Simulation summary

- Mn3Co4 (space group I4mm): DFT-PBEsol volume 10.8 A^3/atom
- SrRuO3 (space group P63mc), at 15 GPa: HSEsol calculated bandgap energy 0.00 eV [measured: SrRuO3 (Pnma) at ambient pressure: band gap = 0 eV (a metal, no gap)]
- intermetallic Rh2Pt7 (space group Fmmm): DFT-PBEsol mass density 19.73 g/cm3, mean NN distance 2.718 angstrom, cell parameter a 3.885 angstrom, cell length b 11.66 angstrom, c lattice constant 11.68 angstrom, average distance from the Rh site to its 12 nearest neighbors 2.734 angstrom
- Cu2TlAlSe4 (copper thallium aluminum selenide) (space group Fmm2): MACE-MPA-0 (machine-learned potential) volume 24.3 A^3/atom
- Sr4TiCoO8 (strontium titanium cobalt oxide) (space group Cmmm), at 4 GPa: DFT-r2SCAN mass density 5.459 g/cm3, mean NN distance 2.064 angstrom, volumetric change -2.702 %
- HgCd2Te3 (mercury cadmium telluride) (space group Imm2): PET-OMAD-S (machine-learned potential) shear modulus (VRH average) 11.78 GPa, Hill-averaged Young's modulus 32.14 GPa, Poisson's ratio from the Hill-averaged bulk and shear moduli 0.365, speed of sound (longitudinal, polycrystalline) 2.915 km s⁻¹, speed of sound (shear waves, polycrystal) 1.345 km s⁻¹, elastic-constant Debye temperature T_D 138.8 K
- MnFe5Al6 (space group P4/mmm): rMS-RPBEl magnetic moment per atom 0.42 μB/atom
- CdSnS (cadmium tin sulfide) (space group P3m1): HSEsol calculated bandgap energy 0.00 eV
- In3Al4P4As3 (space group R3m): DFT-PBEsol harmonic mean of the directional hole effective masses 0.204 m_0
- BeZnPb2As4 (beryllium zinc lead arsenide) (space group I-42m): MACE-MPA-0 (machine-learned potential) minimum optical phonon frequency ω_min at the Γ point (imaginary modes negative) 43.59 1/cm
- intermetallic LaCrRh6 (space group P4/mmm): MACE-MPA-0 (machine-learned potential) second-order elastic constant C44 63.48 GPa, Poisson's ratio from the Hill-averaged bulk and shear moduli 0.323, speed of sound (longitudinal, polycrystalline) 4.924 km s⁻¹, speed of sound (shear waves, polycrystal) 2.521 km s⁻¹, elastic-constant Debye temperature T_D 335.9 K
- CdS (cadmium sulfide) (space group R3m), +3% uniaxial strain along [1-100]: DFT-PBEsol calculated bandgap energy 0.99 eV [measured: unstrained CdS (phase not stated): band gap = 2.4 eV (bulk crystal)]
- A15 Cr3Pt (space group Pm-3n): PET-OMat-S (machine-learned potential) volume 13.5 A^3/atom [measured: volume = 13.08 Å³/atom (diffraction)]
- Ge5MoRh4 (space group P4/mmm): DFT (LDA) volume 14.0 A^3/atom
- Ba3Ga4Si2 (barium gallium silicide) (space group C2/m): DFT-r2SCAN formation energy from the elements -0.57 eV/atom
- Hf2PtS2Se4 (space group Cm), -1% uniaxial strain along [001]: r²SCAN+D3(BJ) cell parameter a 13.86 angstrom, cell length b 3.681 angstrom, c lattice constant 8.526 angstrom, mass density 7.439 g/cm3, mean NN distance 2.512 angstrom, d_min(Se–first shell) 2.516 angstrom